Simulation summary

compound; symmetry; functional; remark; calculated band-gap energy [eV]; lab value
C22H30N2O12; P-1; HSE06; -; 3.86; -
HoVB4; Pbam; r2SCAN; 4f levels left out; 0.00; -
La2ScZn3Ga4 intermetallic; P-4m2; r2SCAN; -; 0.00; -
silver gold fluoride (AgAu2F8); C2; HSE06; -; 1.35; -
rubidium selenide (Rb5Se3); I4/m; r²SCAN+rVV10; -; 1.01; -
Y6CTe3Se2; C2/m; HSE06; -; 0.00; -
MgZn2Al3 intermetallic; Immm; r2SCAN; -; 0.00; -
η-Ta2N3; -; HSE06; -; 0.00; -
barium silver fluoride (BaAg4F12); Im-3m; HSE06; -; 0.00; -
CH8BN; Pnma; HSE06; -; 7.72; -
KSrPS4; Pnma; HSE06; -; 3.73; band gap 3.84 eV (orthorhombic, TlEuPS4 type, powder, 300 K, UV-vis diffuse reflectance)
C3H5N3O8; Cmc2_1; HSE06; -; 5.57; -
TaNb2Fe8Al; P3m1; r2SCAN; -; 0.00; -
C4H8N2O2; Pbca; r²SCAN+rVV10; -; 4.93; -
lanthanum hafnium oxynitride; I2_12_12_1; HSE06; -; 3.54; LaHfO2N (Pnma): band gap 3.35 eV
NaAc3S4; Pm-3m; HSE06; -; 0.00; -